First-principles data

Crystal  Symmetry  Theory  Calculated band-gap energy [eV]  experimental value
InRhPuO6  P-31c  DFT (r2SCAN)  0.53  -
cesium yttrium cadmium fluoride (CsYCdF6)  Imma  hybrid DFT (HSE06)  6.37  -
Ba2Sc2Sb2As  I4/mmm  r2SCAN+rVV10  0.00  -
La6Sn2GeTe3  C2/m  r2SCAN+rVV10  0.00  -
SrRh2(P2O7)2  P-1  GW (G0W0@r2SCAN)  4.01  -
Ba6RhPtAu  P-31c  DFT (r2SCAN)  0.00  -
magnesium thioaluminate (MgAl2S4)  R-3m  hybrid DFT (HSE06)  2.98  MgAl2S4 (Pnma): band gap 4.14 eV (single crystal, 300 K, optical energy gap)
InPS4  P-42c  hybrid DFT (HSE06)  3.26  InPS4 (I-4): band gap 3.44 eV
rubidium cadmium chloride (Rb2Cd3Cl8)  C2/m  r2SCAN+rVV10  4.26  -
indium(I) tetraiodoindate(III) (InI2)  Pnna  hybrid DFT (HSE06)  2.21  -
lithium copper pyrophosphate (Li2CuP2O7)  C2/c  hybrid DFT (HSE06)  4.40  -
Al2CS  I-42d  hybrid DFT (HSE06)  2.52  -
intermetallic SrAg2Zn10  Fmmm  DFT (r2SCAN)  0.00  -
intermetallic CaNi5  Imma  DFT (r2SCAN)  0.00  -
V5O6(BO3)  Cmc2_1  hybrid DFT (HSE06)  2.62  -
Ba8SbP4  C2/m  hybrid DFT (HSE06)  0.00  -